DFT results

## L12 LuAl$_{3}$, fixed LuGa$_{3}$ cell
MACE-MPA-0 (machine-learned potential) results
longitudinal wave speed c$_{L}$ in a polycrystal: 5.206 km/s
polycrystalline transverse sound velocity: 3.221 km/s
Debye temperature derived from elastic moduli: 398.9 K

## antifluorite dimagnesium germanide
PET-OMAD-S (machine-learned potential) results
longitudinal wave speed c$_{L}$ in a polycrystal: 5.526 km/s
polycrystalline transverse sound velocity: 3.357 km/s
Debye temperature derived from elastic moduli: 397.6 K
measured: Debye temperature 363 K

## filled skutterudite LaRu$_{4}$As$_{12}$
DFT (PBE) results
longitudinal wave speed c$_{L}$ in a polycrystal: 5.435 km/s
polycrystalline transverse sound velocity: 3.126 km/s
Debye temperature derived from elastic moduli: 387.9 K
measured: Debye temperature 355 K (polycrystal, calorimetric, relaxation calorimetry)

## B32 LiGa
PET-MAD-S 1.6 (machine-learned potential) results
longitudinal wave speed c$_{L}$ in a polycrystal: 4.809 km/s
polycrystalline transverse sound velocity: 2.988 km/s
Debye temperature derived from elastic moduli: 399.8 K

## CaB$_{6}$ (calcium boride) (space group Pm-3m, cubic)
DFT (PBEsol) results
longitudinal wave speed c$_{L}$ in a polycrystal: 10.36 km/s
polycrystalline transverse sound velocity: 5.834 km/s
Debye temperature derived from elastic moduli: 895.2 K
measured: Debye temperature 700 K (diffraction, x-ray)

## NbN (niobium(III) nitride) (space group Fm-3m, cubic)
r2SCAN meta-GGA results
longitudinal wave speed c$_{L}$ in a polycrystal: 7.819 km/s
polycrystalline transverse sound velocity: 4.044 km/s
Debye temperature derived from elastic moduli: 611.2 K
measured: Debye temperature 363 K (calorimetric, heat capacity); NbN (hexagonal epsilon-NbN, P63/mmc): longitudinal speed of sound 8.77 km/s (ceramic, 300 K, ultrasonic interferometry), transverse speed of sound 4.91 km/s (ceramic, 300 K, ultrasonic interferometry)

## GaAlB2N4 (space group Amm2)
DFT (PBEsol) results
longitudinal wave speed c$_{L}$ in a polycrystal: 10.71 km/s
polycrystalline transverse sound velocity: 6.377 km/s
Debye temperature derived from elastic moduli: 1042 K

## CoAgAl$_{2}$ (space group P4/mmm, tetragonal)
DFT (PBEsol) results
longitudinal wave speed c$_{L}$ in a polycrystal: 5.763 km/s
polycrystalline transverse sound velocity: 3.088 km/s
Debye temperature derived from elastic moduli: 430.0 K

## B2 InRh
MACE-MPA-0 (machine-learned potential) results
longitudinal wave speed c$_{L}$ in a polycrystal: 4.385 km/s
polycrystalline transverse sound velocity: 2.096 km/s
Debye temperature derived from elastic moduli: 273.0 K

## Ru$_{2}$FeSn (space group Fm-3m, cubic)
PET-OMat-S (machine-learned potential) results
longitudinal wave speed c$_{L}$ in a polycrystal: 5.479 km/s
polycrystalline transverse sound velocity: 2.846 km/s
Debye temperature derived from elastic moduli: 383.6 K

## Pb$_{3}$SnO (space group Pm-3m, cubic)
MACE-MPA-0 (machine-learned potential) results
longitudinal wave speed c$_{L}$ in a polycrystal: 3.012 km/s
polycrystalline transverse sound velocity: 1.341 km/s
Debye temperature derived from elastic moduli: 151.9 K

## cubic perovskite caesium lead chloride
PET-OMat-S (machine-learned potential) results
longitudinal wave speed c$_{L}$ in a polycrystal: 2.959 km/s
polycrystalline transverse sound velocity: 1.545 km/s
Debye temperature derived from elastic moduli: 153.4 K
measured: longitudinal speed of sound 2.594 km/s (cubic perovskite, single crystal, 323 K, isotropic Hill average from single-crystal elastic constants, ultrasonic pulse), transverse speed of sound 1.166 km/s (cubic perovskite, single crystal, 323 K, isotropic Hill average from single-crystal elastic constants, ultrasonic pulse), Debye temperature 119 K (cubic perovskite, 323 K, from elastic constants, from Hill average velocities, pulse ultrasonic elastic constants)

## VNiSi (space group F-43m, cubic)
PET-OMat-S (machine-learned potential) results
longitudinal wave speed c$_{L}$ in a polycrystal: 6.751 km/s
polycrystalline transverse sound velocity: 3.600 km/s
Debye temperature derived from elastic moduli: 501.3 K

## cubic silicon diphosphide
PET-OMAD-S (machine-learned potential) results
longitudinal wave speed c$_{L}$ in a polycrystal: 8.029 km/s
polycrystalline transverse sound velocity: 4.670 km/s
Debye temperature derived from elastic moduli: 621.3 K

## L10 NiFe (space group P4/mmm)
r2SCAN meta-GGA results
longitudinal wave speed c$_{L}$ in a polycrystal: 6.002 km/s
polycrystalline transverse sound velocity: 3.115 km/s
Debye temperature derived from elastic moduli: 464.7 K
measured: NiFe (alloy, Fm-3m): Debye temperature 419 K (from elastic constants, from low-temperature single-crystal elastic constants)

## cubic perovskite caesium cadmium fluoride
SevenNet-0 (machine-learned potential) results
longitudinal wave speed c$_{L}$ in a polycrystal: 4.014 km/s
polycrystalline transverse sound velocity: 2.105 km/s
Debye temperature derived from elastic moduli: 262.4 K
measured: longitudinal speed of sound 4.226 km/s (perovskite (cubic), 298 K, Hill average from single-crystal constants, ultrasonic pulse), Debye temperature 284.2 K (perovskite (cubic), 298 K, from elastic constants, from room-temperature elastic constants, Hill average)